First-principles data

At the r2SCAN level, ZrIrP [P6̄2m] shows a nearest neighbours (Ir–P) of 2.42 Å and a nearest neighbours (Zr–P) of 2.62 Å. At the r2SCAN+rVV10 level, ordered RuI₂.₅Br₀.₅ [Amm2] shows a permittivity at 633 nm (ε1) of 9.4 and a permittivity at 633 nm (ε2) of 5.9. According to r2SCAN, GdRuGa₃ [Pm3̄m] has a permittivity at 633 nm (ε1) of 4.0 and a permittivity at 633 nm (ε2) of 21. According to r2SCAN+rVV10, CaCuSbTe₃ [P2₁/m] has a shear modulus of 17.1 GPa, a Young's modulus of 44.9 GPa, a Poisson ratio of 0.31, a density of 5.81 g/cm³, a hydrostatic bulk modulus of 39.3 GPa and a universal anisotropy index of 2.2. At the HSE06 level, Ag3InBr8 [C2/m] shows a theoretical band gap of 0.00 eV. At the r2SCAN level, Yb₂Pd₂Cd [P4/mbm] shows an absorption of a small sphere in water (400 to 700 nm) of 27 μm²/μm³ and an absorption of a small sphere in water (700 to 1350 nm) of 5.2 μm²/μm³. At the r2SCAN+rVV10 level, Li₂ThSb₂ [P3̄m1] shows a distance to the next valence band of 0.00 eV. According to r2SCAN+rVV10, MgSe [Pmmn] has a shear modulus of 12.2 GPa, a Young's modulus of 32.5 GPa, a Poisson ratio of 0.33, a density of 3.09 g/cm³, a hydrostatic bulk modulus of 29.3 GPa and a universal anisotropy index of 1.4. In experiments on MgSe (Fm-3m), the bulk modulus is 62.8 GPa (powder, energy-dispersive X-ray diffraction under pressure). In experiments on MgSe (rock salt, Fm-3m), the density is 4.2 g/cm³. According to r2SCAN, Ir₂NbSi [Cmcm] has a resistivity times mean free path along worst axis of 22.0 ×10⁻¹⁶ Ω m². According to r2SCAN, PdGeTe [Pca21] has a theoretical band gap of 0.00 eV. At the r2SCAN level, CaAl₂SiO₆ [P2/c] shows a field gradient Vzz (Si) of -1.58 ×10²¹ V/m² and a field gradient's asymmetry (Si) of 0.53. According to r2SCAN+rVV10, ZnIn₂SeS₃ [P2/m] has an elastic constant (C44) of 12.7 GPa, an elastic constant (C55) of 13.6 GPa, an elastic constant (C66) of 29.2 GPa, an elastic constant (C15) of 3.2 GPa, an elastic constant (C25) of -3.0 GPa and an elastic constant (C35) of 0.3 GPa. According to r2SCAN+rVV10, Tl₂BaThI₈ [P2/m] has a field gradient Vzz (Tl) of 11.0 ×10²¹ V/m², a field gradient's asymmetry (Tl) of 0.27, a field gradient Vzz (Ba) of -7.53 ×10²¹ V/m², a field gradient's asymmetry (Ba) of 0.86, a quadrupole coupling size (Ba) of 43.0 MHz and a highest NQR line (Ba) of 24.0 MHz. According to r2SCAN, ErFeB₄ [Pbam] has an elastic constant (C44) of 176 GPa, an elastic constant (C55) of 180 GPa and an elastic constant (C66) of 236 GPa. According to r2SCAN+rVV10, Ba₂BiMnS₅ [Cmc2₁] has an elastic constant (C44) of 10.9 GPa, an elastic constant (C55) of 37.2 GPa and an elastic constant (C66) of 26.7 GPa. At the HSE06 level, CaLa₄N₄ [I4/m] shows a theoretical band gap of 0.00 eV. At the r2SCAN level, cerium monosilicide [Pnma] shows a nearest neighbours (Si–Si) of 2.47 Å and a nearest neighbours (Ce–Si) of 3.09 Å. At the r2SCAN shifted to the HSE06 gap level, GdAcV₂O₈ [I4̄m2] shows a refractive index at long wavelengths of 2.00, an electronic permittivity of 4.02, a refractive index at 589 nm of 2.05, a birefringence at long wavelengths of 0.158, a birefringence at 589 nm of 0.172 and a Abbe number of 28. According to r2SCAN+U+rVV10, K₂TlCuBr₅ [Cmc2₁] has an electrons per atom (filled shells, K 3p) of 6.0, a band centre from the valence band top (filled shells, K 3p) of -12.83 eV, an electrons per atom (filled shells, Tl 6s) of 1.6, a band centre from the valence band top (filled shells, Tl 6s) of -4.53 eV, an electrons per atom (filled shells, Tl 6p) of 1.1 and an electrons per atom (filled shells, Cu 3d) of 9.8. According to r2SCAN + spin-orbit coupling, MnPd14Ag [P4/mmm] has a magnetic anisotropy constant of -0.49 MJ/m³, a magnetic anisotropy energy of -0.74 meV per magnetic atom and a spin magnetisation of 0.43 T. According to r2SCAN, ZrCuAg2 [Pmm2] has a resistivity times mean free path along worst axis of 33.1 ×10⁻¹⁶ Ω m². According to r2SCAN+rVV10, C₁₂H₁₅NO₆ [P2₁] has an electron density of states mass of 20 m_e, an effective density of conduction states at 300 K of 2.2e+21 per cm³, a distance to the next conduction band of 0.00 eV, a hole mass of 38 m_e, a hole density of states mass of 18 m_e and an effective density of valence states at 300 K of 2e+21 per cm³. According to r2SCAN+U, MgAm2VO6 [C2/m] has an electron density of states mass of 3.7 m_e, an effective density of conduction states at 300 K of 1.8e+20 per cm³, a distance to the next conduction band of its spin of 0.06 eV, a distance to the conduction bottom of the other spin of 1.50 eV, a hole mass of 5.0 m_e and a hole density of states mass of 5.2 m_e. At the r2SCAN level, Y₆Ni₂Au [Immm] shows a theoretical band gap with spin-orbit coupling of 0.00 eV.